Calculated properties

PBEsol predicts that PtAu2Zn [I-4m2] has a C$_{13}$ of 163.7 GPa, a C$_{33}$ of 229.2 GPa, a C$_{44}$ of 44.97 GPa, an unscreened plasma energy averaged over polarisation directions of 6.743 eV, a ħω_p,ab of 5.854 eV and a bare c-axis plasma frequency ω$_{p}$,c of 8.238 eV. PET-MAD-S 1.6 (machine-learned potential) gives Hf3Ti3Mo2WCu3 [Imm2] an atomic volume of 16.1 A^3/atom. PBEsol gives BaZn3Si [R3m] a near-Fermi-level density of states (DOS, window half-width ≈ 0.2 eV) of 0.487 states/eV per atom. PBEsol predicts that tetragonal CuSc$_{2}$AsS$_{2}$ [I$\bar{4}$m2, no. 119] has a CBM effective mass of 1.07 m0. PBEsol gives monoclinic Ta$_{3}$NbCN$_{3}$ [Pm, no. 6] a near-Fermi-level density of states (DOS, window half-width ≈ 0.2 eV) of 0.403 states/eV per atom, an arithmetic mean of the Voigt and Reuss shear moduli of 226.2 GPa, an E$_{VRH}$ of 555.8 GPa, a ν (Hill average) of 0.228, a longitudinal sound velocity v$_{l}$ (polycrystalline) of 6.953 km/s and a polycrystalline transverse sound velocity of 4.125 km/s. HSE06 predicts that tetragonal Mg$_{2}$YPd$_{3}$ [P4/mmm, no. 123] has a lowest optical-branch frequency at the BZ center (negative for an imaginary mode) of 74.67 cm-1. PBEsol gives monoclinic MgHgS$_{2}$ [C2/m, no. 12] a total (electronic + ionic) dielectric constant of 8.6. PBEsol predicts that trigonal SrCa$_{2}$N$_{2}$ [P$\bar{3}$m1, no. 164] has a lowest optical-branch frequency at the BZ center (negative for an imaginary mode) of 81.53 cm-1, an average ε$_{∞}$ of 6.177 and a mean long-wavelength refractive index of 2.485. r2SCAN+SOC predicts that tetragonal Mo$_{2}$RuIr$_{5}$Al$_{4}$ [I4/mmm, no. 139] has a near-Fermi-level density of states (DOS, window half-width ≈ 0.4 eV) of 0.291 states/eV per atom. GFN1-xTB (tight binding) predicts that 3R-tungsten disulfide [R3m, no. 160] (uniaxial [1$\bar{1}$00] strain of +2.4%) (remark: doubtful: it relaxed to a cell whose proportions differ from the given one's by over 8%) has an atomic volume of 17.2 A^3/atom. Measurements on unstrained WS2 (R3m) find a volume of 17.74 Å³/atom (diffraction). MACE-MPA-0 (machine-learned potential) gives NiAs-type magnesium telluride [P6$_{3}$/mmc, no. 194] (+3% (11$\bar{2}$0) biaxial strain) a ΔE vs. the undeformed cell of 12.66 meV per atom and an average of the two in-plane principal stresses (tension taken as positive) of 2.401 GPa. TM predicts that cubic NbRu$_{2}$In [Fm$\bar{3}$m, no. 225] has a near-Fermi-level density of states (DOS, window half-width ≈ 0.2 eV) of 0.081 states/eV per atom.